Simulation summary

compound & symmetry & case & method & computed band gap [eV] & experiment \\
\hline
Na3AlF6 & P21/c & - & r²SCAN0 & 10.82 & - \\
Y3O3TeCl & P4mm & - & r²SCAN+rVV10 & 0.00 & - \\
Ge3MoO8 & C2/m & - & HSE06 hybrid DFT & 1.91 & - \\
Be6AsP3 & I41md & - & r2SCAN meta-GGA & 1.01 & - \\
Cs2Au2HgBi2 & C2/m & - & r2SCAN meta-GGA & 1.50 & - \\
Zn3MoO5 & P1 & - & r2SCAN meta-GGA & 0.76 & - \\
Nb7C2 & P21 & - & r2SCAN meta-GGA & 0.00 & - \\
Fe3GaO6 & R3 & - & HSE06 hybrid DFT & 3.35 & - \\
Ni3Pd5Se & Amm2 & - & r2SCAN meta-GGA & 0.00 & - \\
scheelite-type LuVO4 & I41/a & - & DD-r²SCANH with spin-orbit coupling & 4.81 & LuVO4 (I41/amd): band gap 3.79 eV (normal-incidence reflectance maximum) \\
In3Bi & R-3 & ISPIN = 1 & r²SCAN+rVV10 & 0.00 & - \\
KTlBiF6 & Pmmm & - & HSE06 hybrid DFT & 2.71 & - \\
W3Se5S5 & P1 & - & HSE06 hybrid DFT & 2.08 & - \\
magnesite (magnesium carbonate) & R-3c & - & HSE06 hybrid DFT & 7.18 & - \\
trigonal V6C5 & - & - & r2SCAN meta-GGA & 0.00 & V6C5 (phase not stated): band gap 0 eV (metallic, no gap) \\
Al2SiO5 & Pbam & - & HSE06 hybrid DFT & 6.53 & Al2SiO5 (Pnma): band gap 9.1 eV (single crystal, XPS valence edge plus core-level electron energy loss onset) \\